DFT results

Crystal & Symmetry & Case & Theory & Remark & Result & experiment \\
\hline
wurtzite ZnS & P63mc & at 4 GPa & DFT-PBEsol & without LO-TO splitting & maximum zone-center phonon frequency (no LO-TO splitting) 360 cm^-1 & ZnS (F-43m) at ambient pressure: highest zone-centre phonon = 276.9 cm⁻¹ (inelastic neutron scattering at room temperature) \\
OsSn & P2$_{1}$3, cubic & - & SCAN & - & calculated lowest direct band-gap energy E$_{dir}$ 0.366 eV & - \\
CaLiPb & I4/mmm, tetragonal & - & WC & - & E$_{f}$ -0.43 eV/atom & - \\
γ-GaSe & - & +1% strain applied along the [1$\bar{1}$00] axis & SevenNet-l3i5+D3(BJ) (machine-learned potential) & - & volume per atom 24.7 Å3/atom & unstrained GaSe (P63/mmc): volume = 24.13 Å³/atom (diffraction) \\
Nb$_{4}$B$_{2}$SnP & P$\bar{6}$m2, hexagonal & - & DFT-PBEsol & - & elastic stiffness coefficient c$_{33}$ 316.9 GPa; elastic stiffness coefficient c$_{44}$ 156.0 GPa; Poisson's ratio (Hill) 0.249; polycrystalline longitudinal elastic wave velocity v$_{l}$ 6.703 km s⁻¹; v$_{t}$ (polycrystal) 3.875 km s⁻¹; Debye temperature from elastic constants 519.7 K & - \\
V$_{3}$Mo$_{2}$ & I4/mmm, tetragonal & - & vdW-DF3-opt1 & - & E$_{f}$ -0.11 eV/atom & - \\
Al$_{5}$PAsSb$_{3}$ & R3m, rhombohedral & - & DFT-r2SCAN & - & lowest q = 0 optical phonon frequency ν$_{opt}$ (minus sign if imaginary) 43.02 cm^-1 & - \\
ordered Sn$_{0.125}$Ge$_{0.125}$Si$_{0.75}$ & Cm, monoclinic & - & r2SCAN0 & - & mixing enthalpy with respect to C2/m SnSi$_{3}$ and C2/m GeSi$_{3}$ 0.061 meV atom⁻¹ & - \\
BaCaCdSb$_{2}$ & Cmc2$_{1}$, orthorhombic & - & SevenNet-0 (machine-learned potential) & - & isotropic shear modulus μ (Hill approximation) 11.13 GPa; modulus of elasticity (Hill average) 29.72 GPa; Poisson's ratio (Hill) 0.335; polycrystalline longitudinal elastic wave velocity v$_{l}$ 2.933 km s⁻¹; v$_{t}$ (polycrystal) 1.462 km s⁻¹; Debye temperature from elastic constants 150.8 K & - \\
TiTaSi$_{3}$C$_{5}$ & P3m1, trigonal & - & DFT-PBEsol & without LO-TO splitting & maximum zone-center phonon frequency (no LO-TO splitting) 792 cm^-1 & - \\
LuYTa2O8 & P2 & - & r2SCAN+rVV10 & - & reciprocal of the direction-averaged inverse hole effective mass 1.897 m_e & - \\
ordered Cd$_{0.5}$Zn$_{0.5}$S & R3m, rhombohedral & -0.8% strain applied along the [0001] axis & Stillinger-Weber (force field) & - & energy relative to the unstrained structure 0.500 meV atom⁻¹; uniaxial normal stress (compression negative) -0.912 GPa & - \\
Ge$_{3}$SeTe$_{2}$ & P3m1, trigonal & - & DFT-PBEsol & - & volume per atom 24.7 Å3/atom & - \\
FrOsF6 & R-3m & - & HSE03 & - & elastic stiffness coefficient c$_{44}$ 2.97 GPa; maximum spin magnetic moment on a single atom 1.726 Bohr magnetons; Poisson's ratio (Hill) 0.308; polycrystalline longitudinal elastic wave velocity v$_{l}$ 1.834 km s⁻¹; v$_{t}$ (polycrystal) 0.966 km s⁻¹; Debye temperature from elastic constants 117.0 K & - \\
YAu$_{2}$Si$_{2}$ & I4/mmm, tetragonal & - & optPBE-vdW & - & E$_{f}$ -0.51 eV/atom & - \\
Na4H2O2BrCl & Pm & -3% uniaxial strain along [010] & DFT-PBEsol & - & volume per atom 15.6 Å3/atom & - \\
CdO & Pm-3n & - & PET-OMAD-S (machine-learned potential) & - & lowest q = 0 optical phonon frequency ν$_{opt}$ (minus sign if imaginary) 43.38 cm^-1 & - \\
CsPdBr$_{3}$ & C2/m, monoclinic & - & DFT-HSE06 & without LO-TO splitting & maximum zone-center phonon frequency (no LO-TO splitting) 266 cm^-1 & - \\
In$_{3}$Ga$_{3}$Sb$_{2}$As$_{4}$ & Cm, monoclinic & - & DFT-r2SCAN & - & E$_{f}$ -0.31 eV/atom & - \\
InBSb$_{2}$ & P$\bar{4}$m2, tetragonal & -1.6% strain applied along the [001] axis & WC & - & DOS within ~0.2 eV of E$_{F}$ 0.124 states/eV per atom & - \\
MgNbRuNi & F$\bar{4}$3m, cubic & - & DFT-r2SCAN & - & e-ph coupling constant 0.489; mean free path l$_{e}$ of conduction electrons at 300 K 3.147 nm & - \\
ordered ZnS$_{0.2}$Te$_{0.8}$ & R3m, rhombohedral & - & MS1 & doubtful: it includes the strain energy of another functional's geometry & E$_{f}$ -0.47 eV/atom & - \\
Mg$_{2}$SbH & P4/nmm, tetragonal & - & DFT-HSE06 & - & calculated band gap 0.00 eV & - \\
Hf$_{2}$ScN & P6$_{3}$/mmc, hexagonal & - & DFT-PBEsol & without LO-TO splitting & maximum zone-center phonon frequency (no LO-TO splitting) 496 cm^-1 & - \\